First-principles data

Tl2CuCrBr6 (Fm-3m) by r2SCAN+U => volume 27.5 Å3/atom
BiCuSeCl2 (Cmcm) by r2SCAN+rVV10 => volumetric mass density 6.20 g/cc, formation energy with respect to competing phases 36 meV atom⁻¹, cohesive energy 3.14 eV per atom
AgPdO3 (Cmmm) by DFT-PBEsol => formation energy from the elements -0.34 eV per atom
TlSn2Br5 (I4/mcm) by r2SCAN+rVV10 => volumetric mass density 5.71 g/cc, formation energy with respect to competing phases -22 meV atom⁻¹, cohesive energy 2.97 eV per atom
Li3AgI4 (P-43m) by HSEsol => formation energy from the elements -1.10 eV per atom
ZnZrTa2O8 (P2) by DFT-HSE06 => theoretical VBM–CBM gap 5.29 eV
ScMoCl6 (P2/m) by r2SCAN+rVV10 => volume 24.1 Å3/atom
Cs2Hf4O9 (C2/m) by r2SCANh => theoretical VBM–CBM gap 5.78 eV
Li2(BF4)F (I41/amd) by DFT-PBE => formation energy from the elements -2.93 eV per atom
SrPbO3 (R-3) by DFT-r2SCAN => net magnetization 0.00 Bohr magnetons per atom
KPrTe2 (R-3m) by DFT-PBE => volume 38.7 Å3/atom [experiment: volume 37.21 Å³/atom (diffraction)]
Cr2AsP3 (P21) by DFT-r2SCAN => volumetric mass density 4.78 g/cc, formation energy with respect to competing phases 37 meV atom⁻¹, cohesive energy 3.70 eV per atom
CdHfF6 (Fm-3m) by DFT-HSE06 => theoretical VBM–CBM gap 8.01 eV
K2BaGe4 (P3m1) by DFT-r2SCAN => formation energy from the elements -0.25 eV per atom
Ac2NiMnO6 (I4/m) by r2SCAN+U => volume 12.2 Å3/atom
Li2CrTi2OF14 (I41/a) by r2SCAN+rVV10 => volumetric mass density 2.96 g/cc, cohesive energy 4.72 eV per atom
VMo2P3 (P63/mmc) by DFT-r2SCAN => net magnetization 0.00 Bohr magnetons per atom
Bi2Ge2Po2Te3 (P3m1) by DFT-HSE06 => theoretical VBM–CBM gap 0.53 eV
Mg3NiO4 (Pm-3m) by r2SCAN+U+rVV10 => formation energy from the elements -2.61 eV per atom
KCo2O3 (P21) by r2SCAN+U => net magnetization 0.00 Bohr magnetons per atom
LiAlH4 (P21/c) by DFT-HSE06 => theoretical Eg^dir 5.46 eV
YTiSi (P4/nmm) by DFT-PBE => volumetric mass density 4.43 g/cc, formation energy with respect to competing phases -8 meV atom⁻¹, cohesive energy 5.36 eV per atom, electronic density of states at the Fermi level N(EF) 0.84 per eV per atom
ZnMn2F6 (C2/m) by DFT-HSE06 => theoretical VBM–CBM gap 4.22 eV
CrTiO4 (Cmmm) by r2SCAN+U => maximum on-site magnetic moment 1.94 μ_B, magnetisation μ0M 0.39 T, absolute DOS spin polarization at EF 100 %, E(lowest non-FM order) − E(FM) 28 meV per magnetic atom
HfZrO2S2 (P4mm) by DFT-HSE06 => theoretical VBM–CBM gap 1.77 eV
BaHgO2 (P-31m) by G₀W₀@r2SCAN (with r2SCAN's spin-orbit coupling added) => theoretical lowest direct G₀W₀ quasiparticle gap including SOC 3.75 eV, theoretical difference between the direct and fundamental band gaps (G0W0+SOC) 0.00 eV
NaNi3TlS2 (R-3m) by r2SCAN+rVV10 => net magnetization 0.00 Bohr magnetons per atom
BaOs2Ge2 (I4/mmm) by DFT-r2SCAN => volume 21.0 Å3/atom
Ni5Al3Si (P-62m) by the learned potential PET-OMATPES, at its own relaxed structure and not DFT's => volume V after geometry optimisation with a machine-learned force field 11.60 Å3/atom, formation energy from a machine learning potential at its own optimized geometries -0.489 eV per atom, energy relative to competing phases from a machine-learning potential at its own optimized geometries 136 meV atom⁻¹
Cs2KAu3P2 (R-3m) by HSEsol => theoretical Eg^dir 1.79 eV, theoretical Eg (with SOC) 1.68 eV, volumetric mass density 6.49 g/cc, formation energy with respect to competing phases 45 meV atom⁻¹
MoTeS (I-4m2) by a Pourbaix diagram (r2SCAN+D4, with tabulated energies of ions and oxides) => fraction of atoms, not counting oxygen and hydrogen, that pass into solution or the gas phase at pH 0 and a potential of 0 V 67 %, Pilling–Bedworth ratio for the O-containing solids formed at pH 0 and 0 V 0.0
Li4CrMn2P3 (C2/m) by DFT-r2SCAN => formation energy from the elements -0.67 eV per atom